Computed values

| Compound | Space group | experiment | Method | Volume [Å³ per atom] |
|---|---|---|---|---|
| orthorhombic SrCO3 | Imm2, orthorhombic | SrCO3 (Pnma): volume = 12.95 Å³/atom (diffraction) | vdW-DF-C09 | 13.3 |
| cubic KNa3TiS4 | P-43m, cubic | - | hybrid DFT (HSE06) | 32.3 |
| cubic KRbNaInF6 | F-43m, cubic | - | SevenNet-l3i5 (machine-learned potential) | 17.0 |
| triclinic Ca4TiN4 | P-1, triclinic | volume = 15.77 Å³/atom (diffraction) | PET-OMat-S (machine-learned potential) | 16.0 |